[PBEsol] cubic NaBaHgBi (F-43m): ν_VRH = 0.310, longitudinal wave speed c_L in a polycrystal = 2.439 km/s, transverse acoustic velocity v_T in polycrystalline form = 1.280 km/s, Θ_D (elastic) = 134.3 K
[HSEsol] Sr2LuFeO6 (Fm-3m) (remark: not the ground state): ν_VRH = 0.277, longitudinal wave speed c_L in a polycrystal = 6.508 km/s, transverse acoustic velocity v_T in polycrystalline form = 3.616 km/s, Θ_D (elastic) = 520.4 K
[PBEsol] cubic Fr2AgBiCl6 (Fm-3m): ν_VRH = 0.346, longitudinal wave speed c_L in a polycrystal = 2.880 km/s, transverse acoustic velocity v_T in polycrystalline form = 1.399 km/s, Θ_D (elastic) = 149.4 K
[PBEsol] orthorhombic HfVB2 (Amm2): ν_VRH = 0.188, longitudinal wave speed c_L in a polycrystal = 7.013 km/s, transverse acoustic velocity v_T in polycrystalline form = 4.349 km/s, Θ_D (elastic) = 645.8 K
[PBEsol] orthorhombic NbMoCo2 (Cmmm): ν_VRH = 0.353, longitudinal wave speed c_L in a polycrystal = 6.081 km/s, transverse acoustic velocity v_T in polycrystalline form = 2.902 km/s, Θ_D (elastic) = 413.2 K
[PBEsol] orthorhombic Pt2Rh3Au4 (Fmm2): ν_VRH = 0.373, longitudinal wave speed c_L in a polycrystal = 4.141 km/s, transverse acoustic velocity v_T in polycrystalline form = 1.865 km/s, Θ_D (elastic) = 251.6 K
[PBEsol] ZrCuAuZn (F-43m): ν_VRH = 0.416, longitudinal wave speed c_L in a polycrystal = 4.073 km/s, transverse acoustic velocity v_T in polycrystalline form = 1.542 km/s, Θ_D (elastic) = 206.8 K
[PBEsol] cubic CsVCl6 (F-43m): ν_VRH = 0.354, longitudinal wave speed c_L in a polycrystal = 1.839 km/s, transverse acoustic velocity v_T in polycrystalline form = 0.874 km/s, Θ_D (elastic) = 92.75 K
[PBEsol] cubic Y6Al2C (Fm-3m): ν_VRH = 0.209, longitudinal wave speed c_L in a polycrystal = 5.229 km/s, transverse acoustic velocity v_T in polycrystalline form = 3.171 km/s, Θ_D (elastic) = 359.2 K
[r2SCAN] zinc-blende gallium(III) antimonide: ν_VRH = 0.238, Vickers hardness H_V from an empirical formula = 5.128 GPa, longitudinal wave speed c_L in a polycrystal = 4.231 km/s, transverse acoustic velocity v_T in polycrystalline form = 2.482 km/s, Θ_D (elastic) = 267.2 K [experiment: Poisson's ratio = 0.3 (sphalerite), microindentation hardness = 469 kgf/mm², longitudinal speed of sound = 4.3 km/s, transverse speed of sound = 2.52 km/s, Debye temperature = 269 K (zincblende, calorimetric, low-temperature limit)]
[PET-OMAD-S (machine-learned potential)] half-Heusler ScNiSb (F-43m): ν_VRH = 0.257, longitudinal wave speed c_L in a polycrystal = 5.311 km/s, transverse acoustic velocity v_T in polycrystalline form = 3.039 km/s, Θ_D (elastic) = 381.4 K
[SG4] cubic Y3AlO (Pm-3m): ν_VRH = 0.242, longitudinal wave speed c_L in a polycrystal = 5.731 km/s, transverse acoustic velocity v_T in polycrystalline form = 3.342 km/s, Θ_D (elastic) = 403.4 K
[PBEsol] cubic FrCsAgAlCl6 (F-43m): ν_VRH = 0.343, longitudinal wave speed c_L in a polycrystal = 3.303 km/s, transverse acoustic velocity v_T in polycrystalline form = 1.615 km/s, Θ_D (elastic) = 182.4 K
[r2SCAN] cubic SrBaAgBi (F-43m): ν_VRH = 0.255, longitudinal wave speed c_L in a polycrystal = 2.962 km/s, transverse acoustic velocity v_T in polycrystalline form = 1.699 km/s, Θ_D (elastic) = 172.0 K
[HISS] TaMo2 (Fd-3m): ν_VRH = 0.376, longitudinal wave speed c_L in a polycrystal = 5.445 km/s, transverse acoustic velocity v_T in polycrystalline form = 2.425 km/s, Θ_D (elastic) = 318.9 K
[N12] elpasolite Cs2NaLuBr6 (Fm-3m): ν_VRH = 0.266, longitudinal wave speed c_L in a polycrystal = 2.483 km/s, transverse acoustic velocity v_T in polycrystalline form = 1.403 km/s, Θ_D (elastic) = 140.9 K
[PBEsol] IrAg7 (Fm-3m): ν_VRH = 0.375, longitudinal wave speed c_L in a polycrystal = 4.012 km/s, transverse acoustic velocity v_T in polycrystalline form = 1.794 km/s, Θ_D (elastic) = 238.1 K
[vdW-DF2] cubic BaRaCaSeO6 (F-43m): ν_VRH = 0.242, longitudinal wave speed c_L in a polycrystal = 5.386 km/s, transverse acoustic velocity v_T in polycrystalline form = 3.140 km/s, Θ_D (elastic) = 417.0 K
[PBEsol] Ti6CuPd (Pm-3): ν_VRH = 0.346, longitudinal wave speed c_L in a polycrystal = 5.742 km/s, transverse acoustic velocity v_T in polycrystalline form = 2.787 km/s, Θ_D (elastic) = 375.7 K
[HSE06] cubic LaNi4In (F-43m): ν_VRH = 0.379, longitudinal wave speed c_L in a polycrystal = 4.359 km/s, transverse acoustic velocity v_T in polycrystalline form = 1.926 km/s, Θ_D (elastic) = 261.4 K
[PBEsol] monoclinic TaW3 (P2/m): ν_VRH = 0.303, longitudinal wave speed c_L in a polycrystal = 5.000 km/s, transverse acoustic velocity v_T in polycrystalline form = 2.656 km/s, Θ_D (elastic) = 350.2 K
[LDA] cubic MgHfIrAl (F-43m): ν_VRH = 0.311, longitudinal wave speed c_L in a polycrystal = 4.906 km/s, transverse acoustic velocity v_T in polycrystalline form = 2.570 km/s, Θ_D (elastic) = 342.1 K
[HSE06] cubic ZrZnCu4 (F-43m): ν_VRH = 0.297, longitudinal wave speed c_L in a polycrystal = 5.072 km/s, transverse acoustic velocity v_T in polycrystalline form = 2.727 km/s, Θ_D (elastic) = 376.8 K
[BEEF-vdW] cubic Sr4Zr3PbO12 (Im-3m): ν_VRH = 0.258, longitudinal wave speed c_L in a polycrystal = 6.531 km/s, transverse acoustic velocity v_T in polycrystalline form = 3.732 km/s, Θ_D (elastic) = 501.3 K
[r2SCAN] Ti3AlC (Pm-3m): ν_VRH = 0.230, longitudinal wave speed c_L in a polycrystal = 8.522 km/s, transverse acoustic velocity v_T in polycrystalline form = 5.045 km/s, Θ_D (elastic) = 682.1 K [experiment: Poisson's ratio = 0.25 (powder)]
[PBEsol] trigonal BaCaZn2Ag2 (P-3m1): ν_VRH = 0.352, longitudinal wave speed c_L in a polycrystal = 3.201 km/s, transverse acoustic velocity v_T in polycrystalline form = 1.531 km/s, Θ_D (elastic) = 176.9 K
[HSE06] cubic aluminum orthoniobate (F-43m): ν_VRH = 0.396, longitudinal wave speed c_L in a polycrystal = 7.836 km/s, transverse acoustic velocity v_T in polycrystalline form = 3.249 km/s, Θ_D (elastic) = 382.7 K
[r2SCAN] monoclinic TaWAl2 (Pm): ν_VRH = 0.299, longitudinal wave speed c_L in a polycrystal = 5.212 km/s, transverse acoustic velocity v_T in polycrystalline form = 2.791 km/s, Θ_D (elastic) = 369.5 K
[PBEsol] cubic barium hexafluoropalladate(IV) (Fm-3m): ν_VRH = 0.351
[PBEsol+U] cubic K2VMnF6 (Fm-3m): ν_VRH = 0.304, longitudinal wave speed c_L in a polycrystal = 5.687 km/s, transverse acoustic velocity v_T in polycrystalline form = 3.016 km/s, Θ_D (elastic) = 411.4 K
[PBEsol] Ba2AuBi (Fm-3m): ν_VRH = 0.295, longitudinal wave speed c_L in a polycrystal = 2.636 km/s, transverse acoustic velocity v_T in polycrystalline form = 1.422 km/s, Θ_D (elastic) = 145.4 K
[PBEsol] cubic RaTiO3 (Pm-3m): ν_VRH = 0.236, longitudinal wave speed c_L in a polycrystal = 6.280 km/s, transverse acoustic velocity v_T in polycrystalline form = 3.692 km/s, Θ_D (elastic) = 517.8 K